DFT results

formula & symmetry & functional & remark & result & lab value \\
\hline
Zr2Se3 & P21/m & r²SCAN & - & elastic stiffness constant C11 76.7 GPa; elastic stiffness constant C12 23.9 GPa; elastic stiffness constant C13 43.3 GPa; elastic stiffness constant C22 114 GPa; elastic stiffness constant C23 43.5 GPa; elastic stiffness constant C33 111 GPa & - \\
Ir5Ga2Si & Pbam & r²SCAN & - & absorptive part of the interband relative permittivity at 0.5 eV 42; absorptive part of the interband relative permittivity at 0.75 eV 41; absorptive part of the interband relative permittivity at 1 eV 34; absorptive part of the interband relative permittivity at 1.25 eV 27; absorptive part of the interband relative permittivity at 1.5 eV 28; absorptive part of the interband relative permittivity at 2 eV 31 & - \\
InIrY4Ge4 & C2/m & r²SCAN & - & orbital-resolved DOS at E_F for Y 4d (eV⁻¹ per Y atom) 0.42; orbital-resolved DOS at E_F for Ir 5d (eV⁻¹ per Ir atom) 0.26; orbital-resolved DOS at E_F for In 5s (eV⁻¹ per In atom) 0.020; orbital-resolved DOS at E_F for In 5p (eV⁻¹ per In atom) 0.14; orbital-resolved DOS at E_F for Ge 4s (eV⁻¹ per Ge atom) 0.011; orbital-resolved DOS at E_F for Ge 4p (eV⁻¹ per Ge atom) 0.10 & - \\
Ga5RuY & P4/mmm & r²SCAN & - & electronic DOS at the Fermi energy 0.31 per eV per atom & - \\
MnCsIO6 & P312 & r²SCAN & - & E_form -1.24 eV per atom & - \\
SrCa7Mn6Ti2O22 & P1 & r2SCAN+U & - & orbital-resolved DOS at E_F for Sr 4d (eV⁻¹ per Sr atom) 0.007; orbital-resolved DOS at E_F for Ca 3d (eV⁻¹ per Ca atom) 0.003; orbital-resolved DOS at E_F for Mn 3d (eV⁻¹ per Mn atom) 0.15; orbital-resolved DOS at E_F for Ti 3d (eV⁻¹ per Ti atom) 0.007; orbital-resolved DOS at E_F for O 2p (eV⁻¹ per O atom) 0.027 & - \\
Cr3Ta3C & Fd-3m & r²SCAN & - & Bader partial charge averaged over Ta sites 1.04 e; Bader partial charge averaged over Cr sites -0.34 e; Bader partial charge averaged over C sites -2.10 e & - \\
MnDyCsCl6 & P312 & r2SCAN+U+rVV10 & 4f levels left out & computed band-gap energy 4.63 eV & - \\
RuY3O7 & C2221 & r²SCAN & - & magnetization M 0.00 Bohr magnetons per atom & - \\
Zn2CuSrF8 & Cmmm & r2SCAN + SOC & - & spin magnetisation 0.07 T & - \\
SnPbRb2Cl6 & P21/c & r2SCAN+rVV10 & - & nearest-neighbour Sn–Cl distance 2.80 Å; nearest-neighbour Pb–Cl distance 2.85 Å; nearest-neighbour Rb–Cl distance 3.26 Å & - \\
CdTlNa2F8 & Pmmm & r²SCAN & - & free-carrier plasma frequency 1.18 eV; r.m.s. Fermi speed 1.08 ×10⁵ m/s; ρ_0 × λ 41.6 ×10⁻¹⁶ Ω m²; minimum plasma frequency 0.68 eV; largest principal plasma frequency 1.45 eV; best-axis ρλ 29.7 ×10⁻¹⁶ Ω m² & - \\
Cr3O5 & C2/c & r2SCAN+U & - & Pugh's ductility index (B/G) 1.86; compressional wave velocity 8.61 km/s; shear sound velocity 4.82 km/s; average sound velocity 5.36 km/s; θ_Debye 744 K; lower limit of lattice thermal conductivity 2.2 W/(m·K) & - \\
ordered Hf0.5Zr2.5Ru2 & P4/mmm & r²SCAN & - & nearest-neighbour Zr–Ru distance 2.81 Å; nearest-neighbour Hf–Zr distance 3.12 Å & - \\
NbWMo14 & P4/mmm & r²SCAN & - & average volume per atom 15.8 Å3/atom & - \\
HfRbCsCl6 & P-31c & HSE & - & computed band-gap energy 5.66 eV & - \\
AuSc4C2As & P-6m2 & r²SCAN & - & optical dielectric constant (real part, 633 nm) 14; imaginary dielectric function ε_2(633 nm) 21 & - \\
YLa3P4 & Cmmm & r2SCAN+rVV10 & - & E_form -1.81 eV per atom & - \\
Co3BiO8 & P21 & r2SCAN+U & - & Bader volume averaged over Bi sites 14.7 Å^3; Bader volume averaged over Co sites 6.8 Å^3; Bader volume averaged over O sites 13.1 Å^3 & - \\
KGaGe & P-6m2 & r²SCAN & - & electron effective mass for density of states calculations 1.1 m₀; N_C (300 K) 2.8e+19 cm^-3; ΔE to next CB 1.42 eV; effective mass of holes 0.34 m₀; density of states effective mass of holes 1.3 m₀; N_v at 300 K 3.7e+19 cm^-3 & - \\
Sc2S3 & R-3c & r²SCAN & - & K_0 88 GPa & - \\
AlWFe2 & Fm-3m & r²SCAN & - & Bader volume averaged over Fe sites 14.1 Å^3; Bader volume averaged over W sites 16.6 Å^3; Bader volume averaged over Al sites 6.2 Å^3 & - \\
C2H8N10 & P21/c & r2SCAN+rVV10 & - & energy above hull (E_hull) 122 meV/atom; E_coh 4.20 eV per atom; density 1.60 g/cm³ & - \\
CaSrN & C2/m & r2SCAN+rVV10 & - & orbital-resolved DOS at E_F for Sr 4d (eV⁻¹ per Sr atom) 0.31; orbital-resolved DOS at E_F for Ca 3d (eV⁻¹ per Ca atom) 0.14; orbital-resolved DOS at E_F for N 2p (eV⁻¹ per N atom) 0.10 & - \\
TiZn2O4 & P4322 & r²SCAN & - & first-order pressure coefficient of the electronic gap -1.4 meV/GPa; computed volume deformation potential of the band gap a_V 0.26 eV; computed direct-gap volume deformation potential a_V 0.29 eV; bulk modulus B 179 GPa & TiZn2O4 (alloy, Fd-3m): bulk modulus = 162 GPa (synchrotron XRD in a diamond-anvil cell) \\
Sn2BeF6 & C2/c & r2SCAN+rVV10 shifted to the HSE06 gap & - & refractive index at 589 nm in a direction 51° from the a axis 1.72; refractive index n along [010] at λ = 589 nm 1.75; refractive index at 589 nm at 11° to the c axis 1.75 & - \\
Zn3Ag2Hf & P4/mmm & r²SCAN & - & 450 nm reflectance 44 %; 550 nm reflectance 64 %; 633 nm reflectance 75 %; 650 nm reflectance 76 % & - \\
Mn2CrGeSe6 & R3 & r²SCAN & metallic, and in good metals electrons carry most of the heat & Pugh's ductility index (B/G) 2.27; compressional wave velocity 4.44 km/s; shear sound velocity 2.34 km/s; average sound velocity 2.61 km/s; θ_Debye 281 K; lower limit of lattice thermal conductivity 0.66 W/(m·K) & - \\
Fe2RhIr & P4/mmm & r²SCAN & - & main component V_zz of the EFG tensor at Fe 1.64 ×10²¹ V/m²; electric field gradient asymmetry η at the iron nucleus 0.82; main component V_zz of the EFG tensor at Rh -0.55 ×10²¹ V/m²; electric field gradient asymmetry η at the rhodium nucleus 0.00 & - \\
Fe(BF4)3 & P63/m & r2SCAN+U+rVV10 & - & E_form -2.85 eV per atom & - \\
Eu5P3O12Cl & P63/m & r²SCAN & - & energy above hull (E_hull) 0.0 meV/atom; E_coh 5.78 eV per atom; density 5.95 g/cm³ & - \\
Ag5PtPd6 & Immm & r²SCAN & - & absorptive part of the interband relative permittivity at 3 eV 9.9; absorptive part of the interband relative permittivity at 5 eV 4.7 & - \\